Simulation summary

| compound | space group | case | method | compression modulus [GPa] | experiment |
|---|---|---|---|---|---|
| h-ScN | P63/mmc | started as wurtzite | PET-OMat-S+D3(BJ) (machine-learned potential) | 165 | ScN (Fm-3m): bulk modulus 221 GPa (powder, synchrotron XRD in a diamond anvil cell to 53.9 GPa) |
| Ge-II | - | - | DFT-PBE | 70 | Ge (Fd-3m): bulk modulus 77.2 GPa |
| InAlBi2 | P3m1, No. 156 | - | DFT-PBE | 34 | - |
| GdTl3 | Pm-3m, No. 221 | - | DFT-PBE | 44 | - |
| Al3GaSb2As2 | Fmm2, No. 42 | - | PET-OMAD-S (machine-learned potential) | 57 | - |
| Sn6SSe3Te2 | P3m1, No. 156 | - | MACE-MPA-0 (machine-learned potential) | 24 | - |
| Ga2In3P3As2 | Imm2, No. 44 | - | GFN1-xTB (tight binding) | 65 | - |
| Si2TeO3 | C2, No. 5 | - | MACE-MPA-0 (machine-learned potential) | 33 | - |
| PdPt3 | Pm-3m, No. 221 | - | DFT-PBEsol | 269 | - |
| Ba2FeTaO6 | P4/mmm, No. 123 | - | PET-OMat-S (machine-learned potential) | 142 | - |
| Sr2MnCoO6 | P4/mmm, No. 123 | - | PET-OMat-S (machine-learned potential) | 122 | - |
| Hf3NbN4 | P4/mmm | - | MACE-MPA-0 (machine-learned potential) | 286 | - |
| Sr2HgP2 | Ibam, No. 72 | - | PET-OMat-S (machine-learned potential) | 46 | - |
| Co3PtSi4 | R3 | - | GFN1-xTB (tight binding) | 147 | - |
| TiAsCl | P3m1, No. 156 | - | PBE+D3(BJ) | 37 | - |
| W2IrPt | Pmm2, No. 25 | - | PET-MAD-S 1.6 (machine-learned potential) | 275 | - |